With r²SCAN, we obtain for a 2D sheet of Ni2AsSe2 a calculated Eg of 0.00 eV.

With GGA-PBEsol, we obtain for Cd2Zn2SeTe3 (R3m, #160) (2/2 SL) a V/N of 29.5 Å^3/atom.

Calculations on a sheet of SnZnS2 (two layers, turned 180°, S over a hollow) with HISS (remark: doubtful) yield an electron work function of 3.20 eV.

Calculations on RuScHf (Pmma, #51) (2/2 SL) with GGA-PBEsol yield a formation energy of -0.44 eV atom⁻¹.

Calculations on GaCuCoRu (P4mm, #99) with PET-OMat-S (machine-learned potential) yield a c44 of 115.5 GPa, a maximum zone-centre phonon frequency ω_max of the modelled cell of 239.5 cm⁻¹ and a Poisson's ratio (Voigt–Reuss–Hill average) of 0.346.

With EAM (force field), we obtain for CuCoWTi (Pm, #6) (remark: doubtful: it relaxed to a cell whose proportions differ from the given one's by over 8%) a V/N of 14.4 Å^3/atom.

With r²SCAN+rVV10, we obtain for a 2D sheet of GeSb2Se4 (2L, θ = 0°, Se aligned over a deeper Se atom) a lattice parameter along the a axis of 3.976 Å, a nearest-neighbor distance averaged over all atoms of 2.765 Å, a thickness excluding van der Waals radii of 23.74 Å and a vertical separation of the two layer centers of 13.30 Å.

Calculations on VTiB2 (Pmc21, #26) (1/1 SL) with MACE-MPA-0 (machine-learned potential) yield a V/N of 9.8 Å^3/atom.

With r²SCAN, we obtain for HfTiTe3 (P21/m) a DOS within ~0.4 eV of EF of 0.624 states/eV per atom.

With r²SCAN, we obtain for MnCu4ZnInGa (P4mm) (2 + 2 superlattice) (remark: doubtful: it includes the strain energy of another functional's geometry) a formation energy of -0.05 eV atom⁻¹.

With HSE06+BSE, we obtain for α-PbO2-type SnO2 (Pbcn) a median ħω of optical transitions of 8.337 eV.

Calculations on molybdenum (Im-3m, #229) with r²SCAN yield a V/N of 15.6 Å^3/atom. Experimentally, it has a volume of 15.58 Å³/atom (diffraction).